DFT results

ordered Cd$_{0.25}$Zn$_{0.75}$O [P3m1] | PBEsol (remark: doubtful: the gap is so narrow that the bands may be crossed or inverted) | theoretical lowest direct bandgap 0.101 eV [expt.: Cd0.25Zn0.75O (alloy, P63mc): band gap = 2.46 eV (film, near-band-edge luminescence)]
ordered In$_{0.5}$Ga$_{0.5}$N [Cm] | HSE06@PBE | theoretical lowest direct bandgap 1.663 eV [expt.: In0.5Ga0.5N (alloy, wurtzite, P63mc): band gap = 1.75 eV (film, 295 K, optical absorption)]
Na$_{2}$TaNbO$_{6}$ [Fm$\bar{3}$m] | WC | theoretical lowest direct bandgap 1.928 eV
Ga$_{2}$AlN$_{3}$ [Cmc2$_{1}$], -2.4% biaxial strain parallel to (001) | HSE06@PBE | theoretical lowest direct bandgap 4.103 eV [expt.: Ga2AlN3 (alloy, P63mc): band gap = 4.09 eV (film, photoluminescence peak)]
AlSb | GW (G0W0@PBE) | theoretical lowest direct bandgap 2.357 eV [expt.: smallest direct gap = 2.22 eV (zincblende)]
GeBi2Sb2Te7 [P3m1] | rVV10 | theoretical lowest direct bandgap 0.264 eV
ordered Mg$_{0.5}$Zn$_{0.5}$O [R$\bar{3}$m], uniaxial strain ε = -1% along [11$\bar{2}$0] | HSE06+D3(BJ) | theoretical lowest direct bandgap 4.041 eV [expt.: Mg0.5Zn0.5O (alloy, P63mc): band gap = 4.5 eV (film)]
ordered HfS$_{0.4}$Se$_{1.6}$ [P$\bar{3}$m1] | HSE03 | theoretical lowest direct bandgap 1.786 eV
hexagonal Y2O2S [P-3m1] | rSCAN | theoretical lowest direct bandgap 3.815 eV
TiSnO$_{4}$ [P6$_{3}$mc] | HSE03 | theoretical lowest direct bandgap 5.429 eV
ZrTiO4 [P-4m2] | r2SCAN | theoretical lowest direct bandgap 2.782 eV [expt.: ZrTiO4 (alloy, Pbcn): band gap = 3.65 eV (diffuse reflectance at room temperature)]
LiAgF$_{2}$ [P4/mmm] | HSE06@PBE | theoretical lowest direct bandgap 3.975 eV
Ba$_{2}$SnTiO$_{6}$ [P4/mmm], at 8 GPa | HSE06 | theoretical lowest direct bandgap 3.456 eV
PbCdSe$_{2}$ [R$\bar{3}$m] | PBEsol | theoretical lowest direct bandgap 0.503 eV
zinc-blende Si$_{0.5}$Ge$_{0.5}$ [F$\bar{4}$3m], at 4 GPa | r2SCAN | theoretical lowest direct bandgap 2.631 eV
LaAgOS [P4/nmm] | GW (G0W0@PBE) | theoretical lowest direct bandgap 2.106 eV
GeSi$_{5}$ [P3m1] | LDA | theoretical lowest direct bandgap 1.336 eV
HfSnO$_{4}$ [P2$_{1}$/m] | r2SCAN+rVV10 | theoretical lowest direct bandgap 3.308 eV
ordered Ga$_{0.5}$Al$_{0.5}$N [P3m1] | GW (G0W0@PBE) | theoretical lowest direct bandgap 4.116 eV
ScSbSeTe$_{2}$ [P2$_{1}$/m] | TASK | theoretical lowest direct bandgap 1.536 eV
CdZnSi$_{2}$Se$_{6}$ [R3] | HSE06@PBE | theoretical lowest direct bandgap 1.302 eV
Cu$_{2}$InGaO$_{4}$ [P2/m], uniaxial strain ε = -1% along [100] | r2SCAN | theoretical lowest direct bandgap 1.093 eV
LiNbO3-type MnTiO$_{3}$, +1.5% biaxial strain parallel to (0001) | r2SCAN | theoretical lowest direct bandgap 1.757 eV
MoS$_{2}$, free-standing 2D crystal, uniaxially strained in-plane by -0.8%, normal to a shortest lattice vector | HSE06@PBE | theoretical lowest direct bandgap 2.431 eV
In$_{2}$GaAl$_{3}$P$_{6}$ [Cm] | HSE06@PBE | theoretical lowest direct bandgap 2.348 eV
LiAuRe$_{2}$O$_{8}$ [I$\bar{4}$] | PBE | theoretical lowest direct bandgap 1.178 eV
GeSSe, free-standing 2D crystal, both in-plane lattice constants changed by -1.6% | RPBE+D3 (remark: doubtful: the gap is so narrow that the bands may be crossed or inverted) | theoretical lowest direct bandgap 0.746 eV
β-Ge$_{3}$N$_{4}$ | PBEsol | theoretical lowest direct bandgap 2.133 eV
SnGeSi$_{4}$O$_{12}$ [C2], +2% biaxial strain parallel to (001) | HSE06@PBE | theoretical lowest direct bandgap 5.507 eV
α-CsPbCl$_{3}$ | HSE06@PBE | theoretical lowest direct bandgap 2.631 eV
tetragonal CdP$_{2}$ | PBEsol | theoretical lowest direct bandgap 1.530 eV [expt.: band gap = 2.02 eV (single crystal, 293 K)]
GaB$_{3}$As$_{4}$ [Pmm2] | PBEsol | theoretical lowest direct bandgap 0.313 eV